Simulation summary

Formula	Symmetry	System	Theory	Remark	Result	measured
Cs6OSe2	P-3m1	1 GPa	PET-OMAD-S (machine-learned potential)	-	V/N 34.5 Å³/atom	-
HfTi3Si2Ge2	Pm	-	LAK	-	average DOS within approximately ±0.2 eV of the Fermi level 0.262 states/eV per atom	-
Sc3P2Bi	P63/mmc	-	TASK	-	average DOS within approximately ±0.4 eV of the Fermi level 0.332 states/eV per atom	-
ZrRu3Ge2Si2	Pm	-	GGA-PBEsol	without LO-TO splitting	highest Γ-point phonon frequency 400 cm^-1	-
CaLaIrZn	Amm2	-	PET-OMat-S (machine-learned potential)	-	lowest zone-centre optic mode frequency (negative when imaginary) 75.35 cm^-1	-
C16Cl8N2	P-1	-	optB86b-vdW	-	electron effective mass 3.72 m_e	-
HfZr2Pd4As4	Pm	+2.25% uniaxial strain along [001]	BLYP	doubtful: the average over energy may be far from the value at the Fermi level itself, and can even change the other way	average DOS within approximately ±0.4 eV of the Fermi level 0.244 states/eV per atom	-
URh2Si2	I4/mmm	+1.2% isotropic strain within the (110) plane	PBEsol+SOC	-	average DOS within approximately ±0.4 eV of the Fermi level 1.331 states/eV per atom; max. atomic spin moment m_s 1.311 μ_B; maximum absolute local orbital moment 1.837 μ_B	unstrained URh2Si2 (ThCr2Si2 type, I4/mmm): ordered moment = 1.95 μB (for U)
CaLi4Sb2	R-3m	-	SevenNet-0 (machine-learned potential)	-	V/N 22.0 Å³/atom	-
NiPdCu4Zn6	I4/mmm	-	HSE	-	V/N 13.1 Å³/atom	-
AgAlSe2O8	C2/m	2 GPa	GGA-PBEsol	-	V/N 12.4 Å³/atom	-
NdSF	P4/nmm	-	CHGNet 0.3.0 (machine-learned potential)	-	V/N 18.2 Å³/atom	volume = 17.76 Å³/atom (diffraction)